Computed values

Formula	Symmetry	System	Method	Remark	Result	expt.
HfN	P63/mmc	-	PBEsol	-	bulk modulus B0 275 GPa	HfN (Fm-3m): bulk modulus = 260 GPa
Mn2O(AsO4)	#58	-	r²SCAN+U	-	shear modulus 37 GPa; modulus of elasticity 97 GPa	-
LaNiGa	P4/nmm	-	r2SCAN	-	cell volume per atom 21.3 Å3/atom	LaNiGa (P21/c): volume = 20.64 Å³/atom (diffraction)
Pb2CuNb3O10	#141	-	r2SCAN	-	computed band gap 0.66 eV	-
Zr3Ta2N4	P63/mmc	(10-11) surface	r2SCAN	-	γ_surf 2.29 J m⁻²	-
ScZrW2MoC5	#6	-	r²SCAN, from the Fermi surface	-	⟨ωp⟩ 3.01 eV	-
KNa2PO4	#121	-	HSE06	-	computed band gap 6.17 eV	-
Zr3Ti2NiSb3	#193	-	r2SCAN	-	crystal density 7.55 g/cm³; cohesive energy (E_coh) 5.02 eV/atom; total density of states (TDOS) at EF 0.696 per eV per atom	-
IrPO4	#63	-	r2SCAN	-	heat of formation -1.57 eV/atom	-
Ta14Ni35Pd6Cu	#6	-	r2SCAN	-	heat of formation -0.32 eV/atom	-
CaCu3AlSi	#10	-	r2SCAN	-	mean formation energy of a set of vacancies 1.18 eV	-
MgGa2I8(310) slab	#12	-	r²SCAN+rVV10	-	γ_surf 0.13 J m⁻²	-
Ti3Ni12Al	#229	-	r2SCAN	-	shear modulus 99 GPa; modulus of elasticity 256 GPa	-
Ag2HgSnTe2S2	#5	-	a search for surface states (r²SCAN+rVV10)	-	computed energy depth to which empty surface states extend into the bandgap 0.00 eV; computed intrusion of filled surface bands into the bulk gap 0.00 eV; computed portion of the bandgap spanned by surface states 0.00 eV	-
PdIrO4	P2/m	-	r2SCAN	-	cell volume per atom 10.7 Å3/atom	-
Ti3ZnC2	P63/mmc	(0001) surface	r2SCAN	-	γ_surf 1.77 J m⁻²	-
SnGe9Si6	F-43m	-	HSE06 with spin-orbit coupling	-	spin–orbit lowering of the HSE06 gap Eg 0.10 eV	-
Al2TeO6(110) slab	#60	-	r2SCAN	-	γ_surf 1.74 J m⁻²	-
Li3Zr2Ir4Te12	#10	-	r²SCAN+D4	-	bulk modulus B0 36 GPa	-
Li11Nb3WO15(O2)	Cm	(20-1) surface	r2SCAN	-	γ_surf 0.63 J m⁻²	-
Hf11Au6N6(001) slab	#59	-	r2SCAN	-	work function φ 4.07 eV	-
RhPd3ZnIn3	R-3m	(11-20) surface	r2SCAN	-	γ_surf 1.02 J m⁻²	-
dinickel germanide	#194	-	RPBE	−0.43 eV on another face	Ead of H using RPBE 0.04 eV	-
Sr12Ga14O33	P1	-	HSE06	-	computed band gap 3.70 eV	-